First-principles data

Crystal; Space group; System; Functional; Remark; Result; experimental value
zinc-blende AlP; F-43m; +0.5% biaxial strain in the (110) plane; r2SCAN; -; "calculated density 2.333 g/cm³; mean nearest-neighbour (NN) spacing 2.372 Å; shortest bond length from Al to its first coordination sphere 2.372 Å; largest Al–ligand distance in the first coordination shell 2.378 Å; strain component in the direction normal to (110) -0.291 %"; unstrained AlP (cubic, F-43m): density 2.4 g/cm³ (300 K)
C4Ca3Fe4La; I4mm; -; HISS; -; theoretical energy gap 0.00 eV; -
AgAsAuCs4P; Cm; -; r2SCAN; doubtful; "relative permittivity ε_r (electronic contribution, averaged over directions) 6.225; directionally averaged long-wavelength refractive index 2.495"; -
δ-chromium; -; -; LDA; -; density of states within about 0.4 eV of the Fermi energy 0.866 states/eV per atom; -
MnNi2Pt2; C2/m; -; r2SCAN; -; net magnetization 1.13 μB/atom; -
OY4; Pm-3m; -; LDA; -; "density of states within about 0.2 eV of the Fermi energy 1.004 states/eV per atom; polycrystalline shear modulus in the Voigt-Reuss-Hill approximation 31.23 GPa; isotropic Young's modulus in the Voigt–Reuss–Hill (VRH) scheme 81.88 GPa; elastic constant C11 90.99 GPa; elastic constant C12 62.83 GPa; elastic constant C44 52.81 GPa"; -
BaLa2Ag3; P4/mmm; -; HSE06; -; ΔE_f -0.25 eV atom⁻¹; -
Ca2BiBr; R-3m; -; PBEsol; -; ΔE_f -1.33 eV atom⁻¹; -
calcium metagermanate perovskite; Pnma; -; r2SCAN; -; static relative permittivity 18.1; static permittivity 25 (perovskite, approximate, decompressed high-pressure phase, infrared reflectivity)
chalcopyrite magnesium silicon arsenide; -; +1.6% equibiaxial strain in (100); GLLB-SC; -; theoretical smallest valence-to-conduction band gap at the same k-point 2.364 eV; unstrained MgSiAs2 (I-42d): band gap 1.83 eV
ordered Cd0.625Zn0.375Se0.5Te0.5; R3m; -; PBEsol; -; cell volume per atom 28.8 Å³/atom; -
Cl4I2In2KY; P1; -; PET-OMAD-S (machine-learned potential); -; ΔE_f -1.48 eV atom⁻¹; -
Au2ScZn; P4/mmm; -; MACE-MPA-0 (machine-learned potential); without LO-TO splitting; highest-frequency Γ mode without LO–TO splitting 185 cm^-1; -
AgNiPb4; P4/mmm; -; EAM (force field); -; frequency of the lowest Γ-point optical mode (negative values denote imaginary frequencies) 37.73 cm^-1; -
ordered In0.25Ga0.25Al0.5Sb0.5As0.5; Cm; under uniaxial strain of +2.4% in the [010] direction; HSE06; -; "largest Sb–ligand distance in the first coordination shell 2.806 Å; average transverse strain -0.585 %"; -
RuSiTi; P-62m; in the TiCoSi lattice; PBEsol; -; density of states within about 0.2 eV of the Fermi energy 0.527 states/eV per atom; -
MgHg3TeSe3; Cm; -; TASK; -; electron band mass 0.10 m₀; -
GePbSi4; Cm; -; HSE06; doubtful: it includes the strain energy of another functional's geometry; ΔE_f 0.17 eV atom⁻¹; -
RhRuTa2; Fm-3m; -; PBEsol; -; ΔE_f -0.23 eV atom⁻¹; -
F6PbZn; R-3; -; HSE06; -; theoretical smallest valence-to-conduction band gap at the same k-point 4.014 eV; -
ordered Al1.5Ga2.5CO4; P1; -; SevenNet-0+D3(BJ) (machine-learned potential); -; "aggregate shear-wave velocity V_S 3.338 km s⁻¹; Debye temperature from elastic constants 470.2 K"; -
C4Mo3N2Ti3; P4mm; -; LDA; doubtful: it includes the strain energy of another functional's geometry; ΔE_f -0.79 eV atom⁻¹; -
Al5Cu; P-3m1; -; LDA; -; cell volume per atom 14.8 Å³/atom; -
CuLiS4Sc2; I-42m; -; r2SCAN; without LO-TO splitting; highest-frequency Γ mode without LO–TO splitting 349 cm^-1; -